Calculated properties

DFT-PBEsol gives YTaO₄ (P-4m2) a theoretical minimum direct energy gap of 2.784 eV. In experiments on YTaO4 (C2/c), the optical gap is 5.0 eV (single crystal, absorption edge from Tauc plots of polarized transmittance).
HSE06@PBE predicts that ordered Cd₀.₅Zn₀.₅S₀.₅Se₀.₅ (P3m1) (+2% (0001) biaxial strain, out-of-plane dimension fixed) has a theoretical minimum direct energy gap of 1.889 eV. When Cd0.5Zn0.5S0.5Se0.5 (wurtzite, P63mc) is measured, the band gap is 2.45 eV (film, 300 K, optical transmission).
GFN1-xTB (tight binding) predicts that ordered Ge₀.₅Si₂.₅N₄ (Pm) (+1.6% strain along the [100] axis, no transverse cell relaxation) has a theoretical electronic band gap of 3.66 eV.
GW (G₀W₀@PBE) gives AlN (Fm-3m) (+1.6% biaxial strain in the (111) plane) a theoretical electronic band gap of 5.60 eV. Experimentally, unstrained AlN (wurtzite, P63mc) has a band gap of 5.9 eV (300 K).
PET-OMat-S+D3(BJ) (machine-learned potential) predicts that ordered Ga₁.₅Al₀.₅O₃ (Cm) (ε_[010] = +2%, uniaxial) has a mean atomic volume of 10.5 A^3/atom.
DFT-PBE predicts that La2CdPb (Amm2) has a mean atomic volume of 33.4 A^3/atom.
PET-OMAD-S (machine-learned potential) gives ordered Ta₀.₅Nb₀.₅N (P-6) (remark: without LO-TO splitting) a highest optical phonon frequency at Γ of 687 1/cm.
rSCAN predicts that SiO₂ (P4₁2₁2) (at 4 GPa) has a relative enthalpy ΔH vs. the P63/mmc polymorph of -99.34 meV per atom.
DFT (LDA) gives an atomically thin sheet of PtSn₂S₆ a VBM depth below vacuum of 6.46 eV.
DFT-PBE predicts that GeTiO₄ (F-43m) ((001)-plane biaxial strain: -1.5%) has a ρ of 2.224 g/cm³, a mean NN distance of 1.756 angstrom, a minimum first-shell coordination distance d_min of Ti of 1.804 angstrom, a largest Ti–ligand distance in the first coordination shell of 1.804 angstrom and a lattice strain Δd/d_0 of the (001) planes of 2.258 %.
PET-OMat-S (machine-learned potential) gives CoAgCu2 (Pmm2) a mean atomic volume of 13.2 A^3/atom.
GLLB-SC gives Zn8S5Se3 (P3m1) an average electron effective mass of 0.17 mₑ.
HSE03 gives a sheet of W2S3Se a theoretical electronic band gap of 2.21 eV.
DFT-PBE predicts that Ag₃NbS₄ (P-43m) has a K_0 of 22 GPa.
DFT-r2SCAN predicts that ordered Sn₀.₅Ge₀.₅O₂ (I-4) (lattice fixed to that of SnSiO₄) has a theoretical electronic band gap of 3.52 eV.
DFT-r2SCAN predicts that PtIrAgCu (P3m1) has a N(E) within ~0.2 eV of E_F of 0.754 states/eV per atom, an avg. Fermi velocity v_F of 4.478 10⁵ m/s, a spin polarization near E_F of -18.45 % and a highest spin magnetic moment among all atomic sites of 0.645 μ_B.